DFT results

## magnesium bromide in P-31m
DFT-r2SCAN results
bulk elastic modulus: 40 GPa

## Cs$_6$RbSiAs$_7$S$_{15}$ in P-1
r2SCAN+rVV10 results
theoretical density: 3.40 g/cc
formation energy with respect to competing phases: 51 meV atom⁻¹
cohesive energy: 3.39 eV atom⁻¹

## Cr$_3$Nb$_9$S$_{16}$ (010) surface in P2$_1$
DFT-r2SCAN results
remark: on the CrNb side of (010), next to Cr and Nb
CH$_4$ dissociated-state energy with the fragments next to each other (r2SCAN meta-GGA): -1.38 eV

## Nb$_2$CS$_2$ in Cmmm
DFT-r2SCAN results
volume per atom: 18 Å^3/atom
observed: Nb2CS2 (P-3m1): volume = 15.82 Å³/atom (diffraction)

## La$_4$ThSe$_4$S$_4$ in I-4
r2SCAN+rVV10 results
theoretical density: 5.95 g/cc
cohesive energy: 5.92 eV atom⁻¹

## PbTa$_7$O$_{19}$ in P2
DFT-r2SCAN results
G: 52 GPa
E: 143 GPa

## AlSbO4 in Pna21, gap: G0W0, wavelength: 589, thickness: 500
r2SCAN+rVV10 with independent particles and G0W0's gap, at long wavelengths results
n(0) (IPA): 1.84
long-wavelength birefringence in the independent-particle approximation: 0.055

## Ni$_3$Al$_5$S in R-3m
DFT-r2SCAN results
formation energy: -0.6 eV atom⁻¹

## W$_2$CoSn in P4/nmm
DFT-r2SCAN results
theoretical density: 12.97 g/cc
formation energy with respect to competing phases: 192 meV atom⁻¹
cohesive energy: 5.79 eV atom⁻¹
density of states at the Fermi energy: 0.42 per eV per atom

## LiMgGeSe3 in P-31m
DFT-HSE06 results
computed VBM–CBM gap: 2.6 eV

## Zr$_3$TiO in Pm-3m
r2SCAN+rVV10 results
theoretical density: 6.30 g/cc
formation energy with respect to competing phases: 77 meV atom⁻¹
cohesive energy: 6.33 eV atom⁻¹
density of states at the Fermi energy: 0.79 per eV per atom

## MgSn$_3$O$_7$ (011) surface in P-1
DFT-r2SCAN results
surface energy: 1.2 J m-2

## K$_2$Mg$_2$Te$_3$ in Cmme
DFT-HSE06 results
computed smallest valence-to-conduction band separation at the same k-point: 2.97 eV

## barium hexathiohypodiphosphate in P-3m1
r2SCAN+rVV10 results
formation energy: -1.4 eV atom⁻¹

## Ta$_2$WS$_6$ in P6$_3$/mcm
DFT-r2SCAN results
G: 27 GPa
E: 68 GPa

## Pd$_{16}$Se$_7$ (110) surface in I-43m
RPBE results
E$_{ad}$ of C using RPBE: 2.70 eV

## LiMg$_2$AlTeSe$_2$S in R-3m
DFT-r2SCAN results
theoretical density: 3.62 g/cc
formation energy with respect to competing phases: 83 meV atom⁻¹
cohesive energy: 3.60 eV atom⁻¹

## (CO$_2$)(TeF$_6$) in Cmmm
DD-r2SCANH with spin-orbit coupling results
smallest vertical gap relative to the band gap E$_g$, both from DD-r2SCANH: 0.12 eV

## Al$_7$Si$_{16}$BC$_{16}$N$_8$ in P3m1, Sc$_{\mathrm{Si}}$
the study of a defect (r2SCAN, along one configuration coordinate) results
width of the acceptor-related luminescence band at room temperature: 0.46 eV
Huang-Rhys factor of the defect: 5.6

## CaAs$_2$O$_6$ in P-31m
r2SCAN+rVV10 results
theoretical density: 4.64 g/cc
formation energy with respect to competing phases: -84 meV atom⁻¹
cohesive energy: 4.83 eV atom⁻¹

## antiperovskite Ca$_3$SnO in Pm-3m
DFT-HSE06 results
computed smallest valence-to-conduction band separation at the same k-point: 0.37 eV
computed E$_g$ (with SOC): 0.23 eV

## LuB$_2$C$_2$ in P4/mbm
DFT-r2SCAN results
G: 128 GPa
E: 314 GPa

## MgCdZn2Se4 in I-42m
G₀W₀@r2SCAN (with r2SCAN's spin-orbit coupling added) results
computed minimum direct band gap (G0W0+SOC): 2.70 eV
computed G₀W₀+SOC gap difference E$_g$(direct) − E$_g$(fundamental): 0.00 eV

## Tm$_6$MgS$_8$ in Fm-3m
DFT-r2SCAN results
remark: 4f moments left out
net magnetic moment μ: 0.0 μB per atom